1. monoclinic KNdSiS<sub>4</sub> in P2<sub>1</sub>: G0W0 with the Bethe-Salpeter equation (from r²SCAN) (remark: 4f levels left out) lowest direct exciton energy (G0W0+BSE) 4.00 eV, calculated exciton binding energy E<sub>b</sub> accounted for in the optical band gap 0.57 eV
2. CsAu5Si2P8 in Pm: r2SCAN meta-GGA formation energy from the elements -0.26 eV/atom
3. hexagonal RbVF<sub>3</sub> in P6<sub>3</sub>/mmc: r2SCAN meta-GGA average volume per atom 16.2 Å3/atom [measured: RbVF3 (Pm-3m): volume 14.63 Å³/atom (diffraction)]
4. orthorhombic BeAl<sub>2</sub>VO<sub>6</sub> in Pnma: r²SCAN+U (remark: the magnetic order is undecided) largest site-resolved magnetic moment 0.79 Bohr magnetons, magnetisation μ<sub>0M</sub> 0.13 T, lowest energy among non-FM spin configurations, referenced to FM 0.0 meV per magnetic atom
5. orthorhombic Na<sub>2</sub>H<sub>4</sub>TeO<sub>6</sub> (sodium tellurate dihydrate) in Fdd2: r²SCAN+rVV10 average volume per atom 9.8 Å3/atom
6. triclinic CdAl<sub>2</sub>SeS<sub>3</sub> in P1: HSE06 hybrid DFT calculated band-gap energy 3.59 eV
7. tetragonal MgMnGe in P4/nmm: r²SCAN+rVV10 volumetric mass density 4.85 g/cc, energy relative to the most stable decomposition products -28 meV atom⁻¹, E<sub>coh</sub> 3.42 eV/atom, D(E<sub>F</sub>) 0.29 per eV per atom
8. orthorhombic Mn<sub>2</sub>GeO<sub>4</sub> (manganese orthogermanate) in Cmcm, double counting: following, kelvin: 600: PBEsol+DMFT at 600 K proportion of states on the magnetic ions at the poorer edge of the DMFT band gap, defined as 0 if the gap is absent or set by a broad band 0.0 %, average long-lived magnetic moment of the Mn atoms from DMFT 4.8 Bohr magnetons
9. cubic PtP<sub>2</sub>H<sub>2</sub> in Fd-3m: r²SCAN+rVV10 average volume per atom 14.6 Å3/atom
10. LiBaSeF in P4/nmm: r²SCANh calculated min. direct gap 4.26 eV, volumetric mass density 4.68 g/cc, energy relative to the most stable decomposition products 46 meV atom⁻¹
11. trigonal Eu<sub>3</sub>SnI<sub>2</sub> in P-3m1: r²SCAN+rVV10 volumetric mass density 6.53 g/cc, energy relative to the most stable decomposition products 149 meV atom⁻¹, E<sub>coh</sub> 3.43 eV/atom, D(E<sub>F</sub>) 0.76 per eV per atom
12. Zr3Bi2Te in P63/mmc, no spin: r2SCAN meta-GGA formation energy from the elements -0.55 eV/atom
13. orthorhombic La<sub>2</sub>VTe<sub>4</sub> in Pbam: GGA-PBE largest site-resolved magnetic moment 2.45 Bohr magnetons, magnetisation μ<sub>0M</sub> 0.00 T, magnitude of the spin polarization at the Fermi level 0.0 %, lowest energy among non-FM spin configurations, referenced to FM -2 meV per magnetic atom
14. tetragonal Sr<sub>2</sub>Cu<sub>3</sub>O<sub>4</sub>Cl<sub>2</sub> in I4/mmm: r²SCAN+rVV10 degree of spin polarisation of a current flowing in the best direction 0.0 %, largest altermagnetic splitting between spin-up and spin-down bands 0.00 eV, average altermagnetic spin splitting 0.000 eV
15. triclinic (H<sub>3</sub>O)Cs<sub>3</sub>(SO<sub>4</sub>)<sub>2</sub>·H<sub>2</sub>O in P1: r2SCAN meta-GGA volumetric mass density 3.27 g/cc, energy relative to the most stable decomposition products 17 meV atom⁻¹, E<sub>coh</sub> 4.00 eV/atom
16. tetragonal CoFeS<sub>2</sub> in I-42d: r2SCAN meta-GGA average volume per atom 18.3 Å3/atom